Calculated properties

Q: What does r2SCAN+U+rVV10 give for manganese(II) bromide (Ibam, No. 72)?
A: The ρ is 3.85 g cm⁻³.
Measurements on MnBr2 (P-3m1) find a density of 4.385 g/cm³ (298 K, specific gravity 25/4 C).

Task: estimate the r2SCANh result for CuNiO5S (C2/c, No. 15).
Answer: r2SCANh band gap 2.61 eV

Task: estimate the r²SCAN result for AgTlTe (Pnma, No. 62).
Answer: mean atomic volume 28 Å^3/atom
In the lab, it shows a volume of 27.44 Å³/atom (diffraction).

Task: estimate the PBE result for Zn2VO4 (Imma).
Answer: modulus of rigidity 53 GPa and tensile modulus 143 GPa